[PET-OMat-S (machine-learned potential)] ordered YGa₀.₅In₀.₅N₂ in R3̄m: average volume per atom = 13.0 Å³/atom
[DFT-LDA] SnPtS₂Se₂ in Pm (remark: doubtful: it relaxed to a cell whose proportions differ from the given one's by over 8%): average volume per atom = 20.4 Å³/atom
[MACE-MPA-0 (machine-learned potential)] CoPtGeSi in P21: average volume per atom = 14.0 Å³/atom
[SevenNet-0 (machine-learned potential)] cadmium aluminum sulfide in C2: average volume per atom = 23.4 Å³/atom; vs expt.: CdAl2S4 (I-4): volume 22.82 Å³/atom (diffraction)
[r²SCAN+D3(BJ)] zinc-blende AlAs in F-43m: average volume per atom = 22.6 Å³/atom; vs expt.: volume 22.67 Å³/atom (diffraction)
[SevenNet-0 (machine-learned potential)] copper silver sulfide in Cmcm: average volume per atom = 19.3 Å³/atom; vs expt.: volume 18.00 Å³/atom (diffraction)
[DFT (PBEsol)] AlGaN2 in Cm: average volume per atom = 11.2 Å³/atom
[PET-OMAD-S (machine-learned potential)] Cs3RbCl2Br2 in I4/mmm: average volume per atom = 42.4 Å³/atom
[PET-OMAD-S (machine-learned potential)] In₂GaSb₃ in Imm2: average volume per atom = 32.5 Å³/atom
[DFT-LDA] rock-salt HfN in Fm-3m: average volume per atom = 11.1 Å³/atom; vs expt.: volume 11.53 Å³/atom (diffraction)
[PET-OMAD-S (machine-learned potential)] zinc silicon nitride in R3m: average volume per atom = 10.5 Å³/atom
[DFT (PBE)] Hf₂TiN₃ in Immm: average volume per atom = 11.1 Å³/atom